First-principles data

At the MACE-MPA-0 (machine-learned potential) level, MoGe in P2_13 (+1% (001) biaxial strain) shows a cell volume per atom of 15.8 Å3/atom.
At the DFT-LDA level, Ni2Co2SiGe3 in Pm (-0.8% (001) biaxial strain) shows a cell volume per atom of 12.1 Å3/atom.
According to PET-OMAD-S (machine-learned potential), MoWSe6 in P4/mmm has a cell volume per atom of 29.1 Å3/atom.
At the BLYP level, tetragonal InTe in I4/mcm shows a cell volume per atom of 38.9 Å3/atom. As measured, InTe (Fm-3m) has a volume of 29.22 Å³/atom (diffraction).
At the RPBE level, ReB2 in Pmmn shows a cell volume per atom of 9.3 Å3/atom. When ReB2 (P63/mmc) is measured, the volume is 9.08 Å³/atom (diffraction).
According to GGA-PBEsol, rock-salt LaP in Fm-3m (+2.4% biaxial strain in the (001) plane) has a cell volume per atom of 27.9 Å3/atom. When unstrained LaP (Fm-3m) is measured, the volume is 27.18 Å³/atom (diffraction).
At the GGA-PBEsol level, α-quartz GeO2 shows a cell volume per atom of 13.6 Å3/atom. When it is measured, the volume is 13.53 Å³/atom (diffraction).
According to PBE+D3(BJ), Zr3STe5 in P3m1 (-2% (0001) biaxial strain) has a cell volume per atom of 26.6 Å3/atom.
According to GGA-PBEsol, Pd6TlBBi in P-6 has a cell volume per atom of 15.7 Å3/atom.
At the r²SCAN level, MoZrCN in P3m1 (uniaxial strain ε = +1.5% along [0001]) shows a cell volume per atom of 11.7 Å3/atom.
At the SCAN level, B2 PdCa shows a cell volume per atom of 21.3 Å3/atom.
According to GGA-PBEsol, TiSiC2 in P6_3mc (uniaxial strain ε = -1.6% along [0001]) has a cell volume per atom of 11.5 Å3/atom.